| Crystal | Space group | System | lab value | Functional | Volume [Å^3/atom] |
|---|---|---|---|---|---|
| wurtzite InN | P63mc | at 20 GPa | InN (P63mc) at ambient pressure: volume = 15.39 Å³/atom (diffraction) | r²SCAN+D3(BJ) | 13.9 |
| rock-salt SrS | - | under uniaxial strain of -1% in the [001] direction | unstrained SrS (Fm-3m): volume = 27.26 Å³/atom (diffraction) | MACE-MPA-0 (machine-learned potential) | 27.6 |
| ordered Sc0.5Al0.5N | P-4m2 | (001)-plane biaxial strain: -1% | - | DFT (LDA) | 11.9 |
| zinc-blende GaP | F-43m | (001)-plane biaxial strain: -1.6% | unstrained GaP (F-43m): volume = 20.24 Å³/atom (diffraction) | PET-OMAD-S (machine-learned potential) | 19.8 |
| TiVC2 | P4/mmm | - | - | DFT (LDA) | 9.1 |
| Cu3Au-type ZrIr3 | - | - | volume = 15.33 Å³/atom (diffraction) | DFT-PBEsol | 15.2 |
| InAl2P2N | I-4m2 | - | - | DFT-PBEsol | 17.6 |
| ordered Ga0.5Al0.5As | P3m1 | at 4 GPa | - | GFN1-xTB (tight binding) | 21.6 |